{"formula": "Cu₂RhO₂F", "sg": "P2₁/m, monoclinic", "xc": "r²SCAN", "calculated band gap E_g [eV]": 0.84}
{"formula": "CuScSiS₄", "sg": "I4̄, tetragonal", "xc": "r²SCAN", "V/N [Å³ per atom]": 22.1}
{"formula": "SnS₃", "sg": "P2/c, monoclinic", "xc": "a learned potential, on a structure that the potential relaxed and DFT didn't", "MLIP-relaxed volume (no DFT relaxation) [Å³ per atom]": 22.60, "formation energy from a machine-learning potential on its own relaxed structure without DFT relaxation [eV per atom]": -0.330, "MLIP energy above competing phases (MLIP-relaxed structure, no DFT relaxation) [meV atom⁻¹]": 60}
{"formula": "ordered Sc₀.₆In₀.₄N", "sg": "Pnma, orthorhombic", "xc": "r²SCAN", "magnetic moment [μB per atom]": 0.00}
{"formula": "B₆C₂F₁₂", "sg": "R3̄, rhombohedral", "xc": "rev-vdW-DF2", "V/N [Å³ per atom]": 12.6}
{"formula": "NiPt", "sg": "Pmma", "case": "(201) surface", "xc": "r²SCAN", "work function Φ [eV]": 4.96}
{"formula": "CdO", "sg": "F-43m", "xc": "r2SCAN+rVV10", "relative energy of the rock-salt structure [meV atom⁻¹]": -131}
{"formula": "Ir₃Cu₅", "sg": "P4₁32, cubic", "xc": "r²SCAN", "D_calc [g cm⁻³]": 14.61, "energy relative to the most stable decomposition products [meV atom⁻¹]": 18, "cohesive energy E_c [eV per atom]": 5.09, "density of states at the Fermi level [per eV per atom]": 0.46}
{"formula": "CrRu₂", "sg": "Cmcm, orthorhombic", "xc": "r²SCAN", "G-modulus [GPa]": 130, "E-modulus [GPa]": 331}
{"formula": "ordered Ge₀.₄Si₀.₆Se", "sg": "C222, orthorhombic", "xc": "r2SCAN+rVV10", "formation energy [eV per atom]": -0.34}
{"formula": "K₂CuFe₂(SH)S₃", "sg": "Aem2, orthorhombic", "xc": "r²SCAN", "formation energy [eV per atom]": -0.72}
{"formula": "Al2Se3", "sg": "Cc", "xc": "r²SCAN", "formation energy [eV per atom]": -1.01, "lab value": "formation enthalpy -569 kJ/mol (298 K, thermochemical tables)"}
{"formula": "Fe₈GaGe₂", "sg": "Immm, orthorhombic", "xc": "r²SCAN", "maximum on-site magnetic moment [μ_B]": 2.65, "saturation magnetisation μ_0M_s [T]": 1.66, "absolute spin polarisation at the Fermi level [%]": 10, "energy by which FM order is favored over the best competing order [meV per magnetic atom]": 53}
{"formula": "SrY3HfN5", "sg": "P4/nmm", "xc": "r²SCAN", "V/N [Å³ per atom]": 15.7}
{"formula": "CoInF₇", "sg": "C222₁, orthorhombic", "xc": "r2SCAN+U+rVV10", "V/N [Å³ per atom]": 12.1}
{"formula": "Nd₄CuMn₃P₃O₄Te", "sg": "P4/nmm, tetragonal", "xc": "r²SCAN", "G-modulus [GPa]": 39, "E-modulus [GPa]": 101}
{"formula": "CaYNiF₇", "sg": "P2₁/m, monoclinic", "xc": "r2SCAN+U", "formation energy [eV per atom]": -3.71}
{"formula": "La₃MoS₆", "sg": "Pnnm, orthorhombic", "xc": "HSE06+D3", "maximum on-site magnetic moment [μ_B]": 1.97, "saturation magnetisation μ_0M_s [T]": 0.00, "energy by which FM order is favored over the best competing order [meV per magnetic atom]": -1}
{"formula": "CoGaTaS₅", "sg": "P3m1, trigonal", "xc": "r2SCAN+rVV10", "formation energy [eV per atom]": -0.82}
{"formula": "Y₂CoSe₂F₄", "sg": "P1̄, triclinic", "xc": "r2SCAN+rVV10", "magnetic moment [μB per atom]": 0.00}
{"formula": "LiMgCr₆GaC₃", "sg": "P312, trigonal", "xc": "r²SCAN", "magnetic moment [μB per atom]": 0.00}
{"formula": "Na₂SrGe", "sg": "Fm3̄m, cubic", "xc": "r2SCANh", "formation energy [eV per atom]": -0.18}
{"formula": "MgZnAlNbO₆", "sg": "R3, rhombohedral", "xc": "r²SCAN", "formation energy [eV per atom]": -2.75}
{"formula": "MnSi₂P₄", "sg": "Cm, monoclinic", "xc": "r²SCAN", "bulk modulus B_0 [GPa]": 115}
{"formula": "ScHf₃N₅", "sg": "P1̄, triclinic", "xc": "r2SCAN+rVV10", "V/N [Å³ per atom]": 12.7}
{"formula": "V₂MoSe₆", "sg": "Cmcm, orthorhombic", "xc": "r2SCAN+rVV10", "V/N [Å³ per atom]": 20.6}
{"formula": "Zr₂Ir₃Pt₃", "sg": "P6₃/mmc, hexagonal", "xc": "r²SCAN", "formation energy [eV per atom]": -0.92}
{"formula": "Nb5MoSb2", "sg": "I4/mcm", "xc": "r²SCAN", "remark": "the crystal is unstable", "energy released on H₂ uptake [eV per molecule]": 1.15}
{"formula": "BaHfAl", "sg": "Pmmm", "xc": "r²SCAN", "V/N [Å³ per atom]": 34.7}
{"formula": "MgNb₂RuSe₆", "sg": "Pmn2₁, orthorhombic", "xc": "r2SCAN+rVV10", "formation energy [eV per atom]": -0.93}
{"formula": "GaSn₃As₅", "sg": "R3m, rhombohedral", "xc": "r2SCAN+rVV10", "magnetic moment [μB per atom]": 0.00}
{"formula": "LiMnTe2", "sg": "P-31m", "xc": "r²SCAN", "formation energy [eV per atom]": -0.68}